Computed values

BLYP gives Sr2Ca2SbBiO (space group I4mm) an atomic volume of 29.8 Å³/atom. PET-OMAD-S (machine-learned potential) gives Ca1 Mo2 O8 Pb1 (space group I-4) an atomic volume of 13.8 Å³/atom. DFT-r2SCAN predicts that Ca1 Cd2 O4 Rb2 (space group C2/m) has an atomic volume of 18.8 Å³/atom. DFT-PBEsol gives Ge1 Ir2 Zn1 (space group Fm-3m) an atomic volume of 13.7 Å³/atom. DFT-HSE06 gives Ga2 Se2 Te1 (space group I4_1md) (under biaxial strain of -4.5% in the (110) plane) an atomic volume of 27.8 Å³/atom. In the lab, unstrained Ga2 Se2 Te1 (I41md) shows a volume of 28.26 Å³/atom (diffraction). DFT-PBEsol predicts that InAsS (space group P21/m) has an atomic volume of 21.3 Å³/atom. DFT-PBEsol predicts that Cu1 Ti1 W1 (space group P4/nmm) (under biaxial strain of +3.6% in the (110) plane) has an atomic volume of 14.9 Å³/atom. DFT-PBEsol gives La1 Sc4 (space group I4/mmm) (-1.2% uniaxial deformation along [001]) an atomic volume of 25.6 Å³/atom. DFT-HSE06 predicts that tungsten triselenide (space group Pm-3m) has an atomic volume of 29.2 Å³/atom. DFT-PBEsol gives Mg1 Sc1 Zr4 (space group Cmmm) an atomic volume of 22.3 Å³/atom. DFT-r2SCAN gives calcium pyrotantalate (space group C2/m) an atomic volume of 16.0 Å³/atom. When Ca2Ta2O7 (Fd-3m) is measured, the volume is 12.67 Å³/atom (diffraction). MS-B86bl gives In1 N1 Ti2 (space group R3m) an atomic volume of 14.4 Å³/atom. DFT (LDA) predicts that Al1 In1 P2 (space group P3m1) (under biaxial strain of -1.5% in the (0001) plane) has an atomic volume of 21.8 Å³/atom. DFT-r2SCAN predicts that Ba2 Ga4 S1 Se3 Te4 (space group Pm) has an atomic volume of 32.7 Å³/atom. r²SCAN0 predicts that Au1 Cu1 I4 Rb1 Tl1 (space group C2) has an atomic volume of 40.1 Å³/atom. r²SCAN+SOC gives C2 Sn1 V4 Zn1 (space group P-6m2) an atomic volume of 12.6 Å³/atom.